First-principles data

HSE predicts that MgAl2Se4 (Fd-3m) has a calculated energy band gap of 2.60 eV.

AM05 gives orthorhombic AlAsGa2P2 (Imm2) (remark: doubtful: it includes the strain energy of another functional's geometry) a formation enthalpy of -0.41 eV per atom.

vdW-DF3-opt2 predicts that tetragonal MoNNb (P4/nmm) has a formation enthalpy of -0.94 eV per atom.

r²SCAN gives orthorhombic AlGa3NP3 (Pmm2) an atomic volume of 17.5 Å3/atom.

rev-vdW-DF2 predicts that Os3As2 (P-3m1) has a N(E) within ~0.2 eV of EF of 0.740 states/eV per atom.

HSE predicts that CaLaPt2Zn2 (P-3m1) has a second-order elastic constant C44 of 23.00 GPa, a νH of 0.413, a polycrystalline longitudinal sound velocity of 3.116 km s⁻¹, an isotropic aggregate VS of 1.200 km s⁻¹ and an elastic Debye temperature θD of 145.3 K.

HSE predicts that monoclinic PbS3SnTl2 (Cm) has an atomic volume of 28.7 Å3/atom.

MACE-MPA-0 (machine-learned potential) gives monoclinic BaCa3SrTe5 (Cm) a bulk elastic modulus of 34 GPa.

r²SCAN predicts that Na2CrSnI6 (R3) has an atomic volume of 36.9 Å3/atom.

r²SCAN predicts that cubic AgNNi3 (Pm-3m) (under biaxial strain of +3% in the (001) plane, other dimensions fixed) has a magnetization M of 0.27 μB per atom.

GGA-PBEsol gives trigonal CoFe2 (P-3m1) (-3% biaxial strain parallel to (0001)) (remark: without LO-TO splitting) a highest optical phonon frequency at Γ of 323 1/cm.

MACE-MPA-0 (machine-learned potential) gives monoclinic Ba2O6YZr (C2/m) (+1.2% biaxial strain parallel to (001)) a minimum optical phonon frequency ω_min at the Γ point (imaginary modes negative) of 21.91 1/cm.

GGA-PBEsol predicts that tetragonal CaCd2Te4Zn (I-4) has a minimum optical phonon frequency ω_min at the Γ point (imaginary modes negative) of 33.80 1/cm.

LDA gives AgInCl4 (I-4) (at 1.5 GPa) an atomic volume of 23.8 Å3/atom.

r²SCAN gives cubic Hf2MoPt (Fm-3m) a D_calc of 15.19 g/cm^3, a mean NN distance of 2.844 Å, an a of 6.569 Å and a mean Pt-site bond distance (CN = 8) of 2.844 Å.

HSEsol gives orthorhombic PdPtTa2 (Cmmm) (+0.5% biaxial strain parallel to (001)) a N(E) within ~0.2 eV of EF of 0.463 states/eV per atom, a ⟨vF⟩ of 6.829 10⁵ m/s, an E_strain of 1.251 meV atom⁻¹ and an average of the two in-plane principal stresses (tension taken as positive) of 2.757 GPa.

r²SCAN predicts that tetragonal Ag2RhSc (I4/mmm) has a formation enthalpy of -0.42 eV per atom.

LDA predicts that chalcopyrite silver thiogallate (I-42d) (+3% biaxial strain parallel to (110)) has an atomic volume of 21.2 Å3/atom. As measured, unstrained AgGaS2 (I-42d) has a volume of 21.15 Å³/atom (diffraction).

HSE predicts that monoclinic BIn3P2Sb2 (Cm) has a formation enthalpy of 0.08 eV per atom.

r2SCAN-L predicts that D03 Fe3Ga (Fm-3m) has an atomic volume of 11.9 Å3/atom. Experiment gives Fe3Ga (Pm-3m) a volume of 12.45 Å³/atom (diffraction).

LDA predicts that ZnGa2SeSTe2 (P1) has an atomic volume of 25.2 Å3/atom.

GGA-PBEsol predicts that rhombohedral BiMg2S (R-3m) has an atomic volume of 21.9 Å3/atom.

HSE predicts that In4As3P (Pm-3m) has an atomic volume of 22.3 Å3/atom.

MS-B86bl gives zinc-blende beryllium oxide (+1% biaxial strain parallel to (110)) an E_strain of 2.015 meV atom⁻¹ and an average of the two in-plane principal stresses (tension taken as positive) of 4.936 GPa.